MgHgSeTe in Pmm2, no. 25, neutral Hg-site vacancy (VHg), cell size N_atoms = 32 by r2SCAN+D3(BJ) -> calculated widest gap near the Fermi level 0.980 eV, calculated gap between filled and empty levels 0.000 eV
K2ZnO2 in Ibam by MN12-SX -> calculated widest gap near the Fermi level 3.395 eV, calculated gap between filled and empty levels 3.395 eV
ordered Hf0.75Ti0.25O2 in Pm, no. 6 by r2SCAN+D3(BJ) -> calculated widest gap near the Fermi level 2.742 eV, calculated gap between filled and empty levels 2.742 eV
Sr4RuGaO8 in Cmmm, neutral Sr vacancy (site 2 of 2), 28-atom cell by PBE0-1/3 (remark: not the ground state; doubtful: the run may have ended in a false, metastable or unconverged electronic or spin state) -> calculated widest gap near the Fermi level 0.937 eV, calculated gap between filled and empty levels 0.000 eV, largest spin moment on one atom 1.612 μB
LiTl2GaF6 in P-3m1, neutral F vacancy, 30-atom cell by GW (G₀W₀@r2SCAN) -> calculated widest gap near the Fermi level 3.561 eV, calculated gap between filled and empty levels 2.641 eV
Mg3Hg2ZnTe6 in P3m1, no. 156, neutral Zn antisite on the Mg site (ZnMg) (site 1 of 3), cell size N_atoms = 36 by hybrid DFT (HSE06) -> calculated widest gap near the Fermi level 0.967 eV, calculated gap between filled and empty levels 0.967 eV
Sc3GaO6 in R-3, no. 148 by hybrid DFT (HSE06) -> calculated widest gap near the Fermi level 6.270 eV, calculated gap between filled and empty levels 6.270 eV
wolframite-type ScTaO4 in P2/c, no. 13, substitutional Lu on the Ta site (LuTa), 12.5% Lu substitution by DD-RSH-CAM (remark: doubtful) -> calculated widest gap near the Fermi level 3.501 eV
AgCuHgGeSe4 in I-4, no. 82, neutral Se-site vacancy (VSe), cell size N_atoms = 32 by hybrid DFT (HSE06) -> calculated widest gap near the Fermi level 0.724 eV, calculated gap between filled and empty levels 0.724 eV
CsCu3O2 in P-3m1, no. 164, substitutional Zn on the Cu site (ZnCu), 1 out of 18 by SOGGA -> calculated widest gap near the Fermi level 0.952 eV, calculated gap between filled and empty levels 0.162 eV
EuI2 in Pbca, no. 61, neutral I-site vacancy (VI) (3-fold site), cell size N_atoms = 24 by DFT (r2SCAN) -> calculated widest gap near the Fermi level 0.822 eV, calculated gap between filled and empty levels 0.822 eV
wurtzite GaN in P63mc, Re substituting for Ga, 4.17% Re by sX-LDA -> calculated widest gap near the Fermi level 2.197 eV, calculated gap between filled and empty levels 0.710 eV [observed: undoped GaN (wurtzite, P63mc): band gap 3.5 eV]
RbBaBr3 in Pmmn by DSH -> calculated widest gap near the Fermi level 7.182 eV, calculated gap between filled and empty levels 7.182 eV
CsTlBr2 in R-3m, no. 166, substitutional Te on the Br site (TeBr), 1 out of 14 by DFT (LDA) -> calculated widest gap near the Fermi level 2.235 eV, calculated gap between filled and empty levels 0.000 eV
CdZn5Te6 in P3m1, Sb substituting for Zn (site 4 of 5), 1 in 15 by r2SCAN+D3(BJ)-ATM -> calculated widest gap near the Fermi level 0.924 eV, calculated gap between filled and empty levels 0.000 eV
Ga2AlAs3 in C2, no. 5, substitutional Si on the As site (SiAs) (site 2 of 3), 1 out of 24 by hybrid DFT (HSE06) -> calculated widest gap near the Fermi level 1.594 eV, calculated gap between filled and empty levels 0.000 eV
Cd2SPo in I-42d, no. 122, substitutional Se on the Po site (SePo), 1 out of 8 by TPSS -> calculated widest gap near the Fermi level 0.231 eV, calculated gap between filled and empty levels 0.231 eV
K9Ba9Sb8Te in P1, no. 1, middle dopant pair by r2SCAN+rVV10 -> calculated widest gap near the Fermi level 1.025 eV, calculated gap between filled and empty levels 0.000 eV
Zn4STe3 in R3m, I substituting for Te (site 2 of 3), 1 in 12 by hybrid DFT (HSE06) -> calculated widest gap near the Fermi level 1.140 eV, calculated gap between filled and empty levels 0.000 eV
rhombohedral Al4C3 by OFR2 -> calculated widest gap near the Fermi level 1.390 eV, calculated gap between filled and empty levels 1.390 eV [observed: band gap 2.0 eV (approximate value)]
CaSc2MoO6 in R3, no. 146, substitutional N on the O site (NO) (4-fold site), 1 out of 24 by DFT (PBEsol) -> calculated widest gap near the Fermi level 2.228 eV, calculated gap between filled and empty levels 0.000 eV
Ba3ZnN2O in P4/mmm, no. 123 by hybrid DFT (HSE06) -> calculated widest gap near the Fermi level 1.310 eV, calculated gap between filled and empty levels 1.310 eV
AgInGeS4 in I-4, no. 82 by hybrid DFT (HSE06) -> calculated widest gap near the Fermi level 2.712 eV, calculated gap between filled and empty levels 2.712 eV
CuRhSnSe4 in Imma, no. 74 by vdW-DF-cx -> calculated widest gap near the Fermi level 0.289 eV, calculated gap between filled and empty levels 0.289 eV
FrBrCl3 in P1, no. 1, neutral Cl-site vacancy (VCl) (site 1 of 6), cell size N_atoms = 30 by hybrid DFT (HSE06) -> calculated widest gap near the Fermi level 2.315 eV, calculated gap between filled and empty levels 2.315 eV, net spin moment of the cell 1 μB, largest spin moment on one atom 0.504 μB
wurtzite-stannite Cu2ZnSnS4 by HISS -> calculated widest gap near the Fermi level 1.989 eV, calculated gap between filled and empty levels 1.989 eV
In3Ga2Al2As7 in I-4m2, no. 119 by DFT (r2SCAN) -> calculated widest gap near the Fermi level 0.779 eV, calculated gap between filled and empty levels 0.779 eV
ordered Ga0.625Al0.375Sb in Amm2, no. 38 by r2SCAN0 -> calculated widest gap near the Fermi level 1.953 eV, calculated gap between filled and empty levels 1.953 eV
Hf2Zr2S7Se in P3m1 by DD-RSH-CAM -> calculated widest gap near the Fermi level 1.386 eV, calculated gap between filled and empty levels 1.386 eV
Mg2Cd2S3Se in P3m1, Hg substituting for Cd (next to 1 S and 3 Se), 1 in 8 by hybrid DFT (HSE06) -> calculated widest gap near the Fermi level 2.142 eV, calculated gap between filled and empty levels 2.142 eV
cubic CdO2 in Pa-3, no. 205, neutral O-site vacancy (VO), cell size N_atoms = 24 by DFT (r2SCAN) -> calculated widest gap near the Fermi level 1.345 eV, calculated gap between filled and empty levels 1.345 eV
CdZn7SeTe7 in Pm, no. 6 by r2SCAN+rVV10 -> calculated widest gap near the Fermi level 1.251 eV, calculated gap between filled and empty levels 1.251 eV